I4K2Zn (P2_1) / r²SCAN+rVV10 / computed band gap: 3.7 eV
Ba2Ga3Mg (P6/mmm) / r²SCAN / computed band gap: 0.0 eV
AlCOSc (R-3m) / GGA-PBEsol / computed band gap: 0.3 eV
rhombohedral BaBiO3 / HSE / computed band gap: 0.8 eV
Pt2O3F2 (C2/c) / r²SCAN / computed band gap: 0.0 eV
Cu2GaO4Rh (R-3m) / DD-r²SCANH with spin-orbit coupling / computed band gap: 2.7 eV
AlLiS2 (I-42d) / HSE / computed band gap: 4.6 eV
Tl2Cu2TiTe4 (C222) / DD-r²SCANH with spin-orbit coupling / computed band gap: 1.0 eV
AlO4V (F-43m) / PBE0 / computed band gap: 5.8 eV
Au3KTe2 (P-3m1) / HSE / computed band gap: 1.3 eV
F6Mg (I4/mmm) / evGW0 / computed band gap: 8.9 eV
MgHg2Cd2Te5 (I-4m2) / HSE / computed band gap: 1.0 eV
N2NbSc (P6_3/mmc) / HSE / computed band gap: 0.4 eV
BaINO6 (Pmn2_1) / HSE / computed band gap: 4.8 eV
F6MgRa2 (P-3m1) / HSE / computed band gap: 9.0 eV
F4LiOTa (Pnma) / GW (G0W0@r²SCAN) / computed band gap: 7.2 eV
Sb2Zn (I4_1/amd) / HSE / computed band gap: 0.0 eV
Cl7Cs3Hg2 (I4/mmm) / HSE / computed band gap: 1.6 eV
InPS4 (I-4), start: r²SCAN / GW (G0W0@r²SCAN) / computed band gap: 3.9 eV [measured: band gap = 3.44 eV]
CuLiSb2Sr2 (P-6m2) / HSE / computed band gap: 0.9 eV
AgI (P6_3/mmc) / HSE / computed band gap: 2.1 eV [measured: AgI (P63mc): band gap = 2.8 eV]
LiO2Sc (I4_1/amd) / DD-r²SCANH / computed band gap: 7.0 eV
CsFPb2S2 (Imm2) / r²SCAN / computed band gap: 2.0 eV
AsRuV (F-43m) / r²SCAN / computed band gap: 0.4 eV